Compound & Space group & Case & Functional & Remark & Volume [Å³/atom] & measured \\
\hline
Zr2S & P63/mmc & at 2.5 GPa & OFR2 & - & 19.7 & - \\
CaAl$_2$Te$_4$ & I422, tetragonal & - & r2SCAN meta-GGA & - & 32.1 & - \\
MnCo$_7$ & Fm$\bar{3}$m, cubic & under biaxial strain of +0.5% in the (110) plane & DFT (PBEsol) & - & 10.6 & - \\
ZnIn$_3$AsSe$_4$ & P1, triclinic & P1 site ordering, fraction of unlike pairs = 50% & r2SCAN meta-GGA & - & 28.0 & - \\
ZrVS2Se2 & P-3m1 & -2% biaxial strain in the (0001) plane & rev-vdW-DF2 & - & 20.5 & - \\
GeSi$_7$C$_2$ & Cm, monoclinic & - & PET-OMat-S (machine-learned potential) & - & 16.3 & - \\
Ta$_5$Mo & P$\bar{3}$m1, trigonal & - & MACE-MPA-0 (machine-learned potential) & - & 17.8 & - \\
BaAl$_2$Sn$_2$O$_8$ & P$\bar{3}$, trigonal & - & DFT (PBEsol) & - & 17.3 & - \\
Sn2GeC & I-42d & - & DFT-LDA & - & 21.2 & - \\
Mg$_2$Hg$_2$S$_3$Se & C2/m, monoclinic & - & DFT (PBEsol) & - & 19.7 & - \\
SrIn$_2$As$_2$ & R$\bar{3}$m, rhombohedral & - & vdW-DF3-opt2 & - & 28.6 & - \\
PuRh$_3$ & Pm$\bar{3}$m, cubic & under biaxial strain of +3.6% in the (111) plane & PET-OMat-S (machine-learned potential) & - & 17.1 & unstrained PuRh3 (Pm-3m): volume 16.51 Å³/atom (diffraction) \\
W8Re & I4/mmm & - & DFT-LDA & - & 15.3 & - \\
ZrCo$_2$NiSi$_5$ & P3m1, trigonal & - & MACE-MPA-0 (machine-learned potential) & - & 14.3 & - \\
AgSe2O5 & C2/c & - & rev-vdW-DF2 & - & 15.1 & - \\
RbNaMnF$_5$ & Pmmm, orthorhombic & - & HSE06 hybrid DFT & - & 17.4 & - \\
BeZnSe2 & Cc & - & r2SCAN meta-GGA & - & 19.8 & - \\
C$_5$H$_5$Br$_5$ & P2$_1$/c, monoclinic & - & r²SCAN+D3(BJ) & - & 16.3 & volume 16.50 Å³/atom (150 K, diffraction) \\
PdTe & Fm$\bar{3}$m, cubic & - & DFT (PBEsol) & - & 20.9 & PdTe (P63/mmc): volume 21.17 Å³/atom (diffraction) \\
PtSCl$_2$ & P$\bar{1}$, triclinic & under biaxial strain of +2.4% in the (100) plane & r²SCAN+rVV10 & - & 23.1 & - \\
TaW$_6$Cu & P4/mmm, tetragonal & - & HSE06 hybrid DFT & - & 15.7 & - \\
TiNb2Ir4Al & R-3m & - & r2SCAN meta-GGA & - & 15.4 & - \\
HgGeSe & P2$_1$/m, monoclinic & - & PET-OMat-S (machine-learned potential) & doubtful: it relaxed to a cell whose proportions differ from the given one's by over 8% & 28.5 & - \\
ZnNi$_5$ & Cmmm, orthorhombic & -3% [100] uniaxial strain & PET-OMat-S (machine-learned potential) & - & 11.1 & - \\